r2SCAN run on NpPd2Ge2 [I4/mmm] finished: cell volume per atom = 18.7 A^3/atom
r2SCAN+rVV10 run on SbO(PO4) [C2/c] finished: cell volume per atom = 12.3 A^3/atom; vs measured: volume = 12.35 Å³/atom (diffraction)
r2SCAN run on Gd2ScO4Cl [I4mm] finished: cell volume per atom = 16.7 A^3/atom
r2SCAN+rVV10 run on caesium hexachloroplumbate(IV) (Cs2PbCl6) [Fm-3m] finished: cell volume per atom = 30.9 A^3/atom; vs measured: volume = 31.39 Å³/atom (diffraction)
r2SCAN+rVV10 run on BaSc2Sb [Cmcm] finished: cell volume per atom = 31.1 A^3/atom
r2SCAN+rVV10 run on LaMgSnSb [P4/nmm] finished: cell volume per atom = 27.7 A^3/atom
r2SCAN run on η-Hf3N2 [R-3m] finished: cell volume per atom = 13.9 A^3/atom
r2SCAN run on SrMgH4 [Cmc21] finished: cell volume per atom = 12.4 A^3/atom
r2SCAN+rVV10 run on Ba2MgPoO6 [Fm-3m] finished: cell volume per atom = 14.1 A^3/atom
BEEF-vdW run on SmPdCu4 [R3m] finished: cell volume per atom = 16.1 A^3/atom
r2SCAN+rVV10 run on TbBeCl5 [C2/c] finished: cell volume per atom = 27.1 A^3/atom
r2SCAN run on TaPt5Si [P4/nmm] finished: cell volume per atom = 15.5 A^3/atom